Simulation summary

formula, symmetry, case, observed, method, remark, result
dreyerite (BiVO4), -, -, volume 14.63 Å³/atom (diffraction), r2SCAN meta-GGA, -, volume 14.3 Å³ per atom
cubic Rb2PbF6, "Fm-3m, no. 225", -, -, r2SCAN+rVV10, -, net magnetic moment 0.00 μB per atom
tetragonal Ba2CoTaO6, "I4/mmm, no. 139", -, -, HSE06 hybrid DFT, -, band gap by HSE06 2.60 eV
MnAu4, Pnma, -, -, DFT (PBE), -, formation energy -0.06 eV per atom
cubic HfAuGa, "F-43m, no. 216", -, -, r2SCANh, -, formation energy -0.60 eV per atom
orthorhombic NbMoO4, "Cmmm, no. 65", -, -, r2SCAN+U, -, largest atomic moment 1.70 μB; magnetisation 0.00 T; lead of parallel spins over the best other order -69 meV per magnetic atom
tetragonal KMn2CuAs2, "I41md, no. 109", -, -, r2SCAN meta-GGA, -, volume 20.3 Å³ per atom
tetragonal ordered Rb1.5Li0.5O, "P42/mnm, no. 136", -, -, r2SCAN meta-GGA, -, density 3.49 g/cm³; energy above competing phases 52 meV/atom; cohesive energy 2.82 eV/atom
orthorhombic MgPH2Br, "P2221, no. 17", -, -, r2SCAN meta-GGA, -, net magnetic moment 0.00 μB per atom
rhombohedral CuMoCl4, "R-3, no. 148", -, -, r2SCAN+rVV10, -, volume 24.4 Å³ per atom
MnTe, P63/m, -, "MnTe (hexagonal, P63/mmc): density 6 g/cm³ (298 K)", DFT (PBEsol), -, density 6.79 g/cm³; states at Fermi level 0.35 per eV per atom
Mn2N, P42/mnm, -, -, r2SCAN meta-GGA, -, net magnetic moment 0.00 μB per atom
tetragonal CaSeO3, "P41, no. 76", -, -, r2SCAN meta-GGA, -, volume 14.1 Å³ per atom
cubic Na2BeF4, "Fd-3m, no. 227", -, -, r2SCAN meta-GGA, -, net magnetic moment 0.00 μB per atom
tetragonal TbCr2Si2, "I4/mmm, no. 139", -, -, DFT (PBE), 4f moments left out, net magnetic moment 0.00 μB per atom
hexagonal Ba2AuAlSi2, "P-6m2, no. 187", -, -, r2SCAN meta-GGA, -, volume 27.7 Å³ per atom
orthorhombic Ce2NiN3, "Immm, no. 71", -, -, r2SCAN meta-GGA, -, volume 13.2 Å³ per atom
monoclinic ordered Bi2Se1.5S1.5, "P21/m, no. 11", -, -, r2SCAN+rVV10, -, density 7.30 g/cm³; energy above competing phases 11 meV/atom; cohesive energy 3.19 eV/atom
LiHfTiO4, Imma, -, -, r2SCAN meta-GGA, -, density 5.95 g/cm³; energy above competing phases 107 meV/atom; cohesive energy 6.60 eV/atom
tetragonal Hf2TiNbGe2, "P42/mmc, no. 131", -, -, r2SCAN meta-GGA, -, volume 17.9 Å³ per atom
cubic ThMnNi4, "F-43m, no. 216", "double counting: fixed, kelvin: 600", -, PBEsol+DMFT at 600 K with a fixed double counting, -, "magnetic ions' share of the states at the poorer edge of the gap by DMFT, taken as 0 if there is no gap or a wide band sets it 0.0 %"
orthorhombic BeCO3, "Fddd, no. 70", -, -, r2SCAN meta-GGA, -, density 1.80 g/cm³; energy above competing phases 76 meV/atom; cohesive energy 5.97 eV/atom
tetragonal CdNi2O4, "I41/a, no. 88", transition: Curie, -, "PBE+U linear response, Monte Carlo", -, Curie temperature by linear response 81 K
tetragonal La2AlO3N, "I4mm, no. 107", -, -, r2SCAN meta-GGA, -, volume 12.9 Å³ per atom